Computed values

[r2SCAN+D3(BJ)] trigonal PdRb2F6 in P-3m1, #164 (remark: doubtful): reciprocal of the direction-averaged inverse hole effective mass = 7.086 m_e
[DFT-PBEsol] monoclinic ordered Mg0.25Zn0.75S0.25Te0.75 in Pm, #6: K_0 = 49 GPa
[GLLB-SC] tetragonal ordered Rb0.5Li0.5GaS2 in I-4, #82, (100)-plane biaxial strain: +3%: calculated band gap = 4.25 eV
[HISS+SOC] triclinic CdZn5S2Se4 in P1, #1: calculated band gap = 2.80 eV
[rev-vdW-DF2] As3BN4 in P-43m, on the lattice of In3BN4: DOS near E_F (about ±0.2 eV) = 0.615 states/eV per atom
[DFT-PBEsol] HfNbPd in P4/nmm: volume per atom = 17.6 Å³ per atom
[MACE-MPA-0 (machine-learned potential)] rhombohedral GaSbO3 in R3m, #160: volume per atom = 13.3 Å³ per atom
[SCAN] tetragonal Au2RhHf in P4/mmm, #123: DOS near E_F (about ±0.2 eV) = 0.703 states/eV per atom, average Fermi velocity = 3.288 10⁵ m/s
[DFT-r2SCAN] rhombohedral ordered Cd0.4Zn0.6Se in R3m, #160: heat of formation = -0.79 eV atom⁻¹
[DFT-PBEsol] CaZrSn2O7 in C2: K_0 = 101 GPa
[DFT-r2SCAN] tetragonal MnCuScGe2 in I-4m2, #119: DOS near E_F (about ±0.2 eV) = 0.423 states/eV per atom, spin polarisation near the Fermi level = -35.25 %, Hill-averaged shear modulus G_H = 44.12 GPa, E_VRH = 115.5 GPa, elastic constant C11 = 155.9 GPa, elastic constant C12 = 60.14 GPa
[DFT-r2SCAN] tetragonal Al3Ru4Ti in I4/mmm, #139: lattice parameter a = 4.256 Å, unit-cell parameter c = 11.97 Å, ρ = 8.164 g/cm^3, mean nearest-neighbor separation = 2.591 Å
[r2SCAN50] delafossite copper(I) gallium oxide in R-3m, #166, (10-10)-plane biaxial strain: +1%, cell clamped out of plane: calculated lowest direct bandgap = 7.489 eV; vs expt.: unstrained CuGaO2 (Pna21): band gap 1.47 eV (powder, diffuse reflectance absorption edge)
[DFT-HSE06] Nb3Si2 in P4/mbm: calculated band gap = 0.00 eV
[r2SCAN+D3(BJ)-ATM] orthorhombic perovskite yttrium indate: volume per atom = 12.8 Å³ per atom; vs expt.: YInO3 (P63cm): volume 13.86 Å³/atom (diffraction)
[HISS] rhombohedral Al3Ga4N7 in R3m, #160: calculated band gap = 3.91 eV
[r2SCAN+rVV10] orthorhombic titanium nickelide in Pnma, #62: heat of formation = -0.41 eV atom⁻¹; vs expt.: TiNi (phase not stated): formation enthalpy -15.9 kcal/mol (298 K)
[DFT-r2SCAN] Ti3Co2Cu in P4/mmm, -1.5% biaxial strain in the (001) plane: (001) out-of-plane strain = 1.611 %
[SG4] monoclinic Ga4NAs3 in Cm, #8: volume per atom = 19.3 Å³ per atom
[PET-OMAD-S (machine-learned potential)] tetragonal ordered InSb0.5As0.5 in I-42d, #122: lattice thermal conductivity at room temperature, averaged over x, y and z = 9.613 W/(m·K), lattice contribution to the thermal conductivity normal to the c axis at room temperature = 9.743 W/(m·K), lattice contribution to the c-axis thermal conductivity at room temperature = 9.353 W/(m·K), average κ_L at room temperature (isotopically pure) = 9.631 W/(m·K)
[DD-r2SCANH] cubic TiNa3KS4 in P-43m, #215: calculated band gap = 5.41 eV
[optPBE-vdW] tetragonal Cu2AuPS4 in I-42m, #121: heat of formation = -0.25 eV atom⁻¹
[DFT-PBEsol] tetragonal copper manganese tin sulfide in I-4, #82, keeping the Cu2MgSnS4 lattice: mean nearest-neighbor separation = 2.329 Å, average of the 4 shortest interatomic distances from the Mn site = 2.381 Å
[DFT-HSE06] cubic CoTaSi in F-43m, #216: calculated band gap = 1.85 eV
[HSE12s] AuPbAs in P3m1: K_0 = 60 GPa
[vdW-DF-cx] 1T-titanium disulphide, under +2.25% shear between [11-20] and [1-100] (remark: without LO-TO splitting): highest optical phonon frequency at Γ = 374 cm^-1
[PET-OMat-S (machine-learned potential)] orthorhombic TaTi3N2 in Imm2, #44: lowest Γ-point phonon frequency excluding acoustic modes (imaginary reported as negative) = 144.5 cm^-1
[DD-RSH-CAM] orthorhombic AuCs2As in Cmcm, #63, (001)-plane biaxial strain: -1.5%: calculated band gap = 1.80 eV
[DFT-r2SCAN] cubic RhTi3 in Fm-3m, #225 (remark: not the ground state; doubtful: the cells may be in different spin or electronic states, so their differences needn't come from the stated change): heat of formation = -0.44 eV atom⁻¹
[DFT-r2SCAN] tetragonal AlGaInBAs4 in I-4, #82: total (electronic + ionic) dielectric constant = 13.0
[DFT-PBEsol] cubic CoNbSi in F-43m, #216, +4.5% strain along [111], no Poisson relaxation: lowest Γ-point phonon frequency excluding acoustic modes (imaginary reported as negative) = 255.7 cm^-1
[GW (G0W0@r2SCAN)] tetragonal ordered Sr0.5Ba0.5TiN2 in P4mm, #99: calculated lowest direct bandgap = 2.003 eV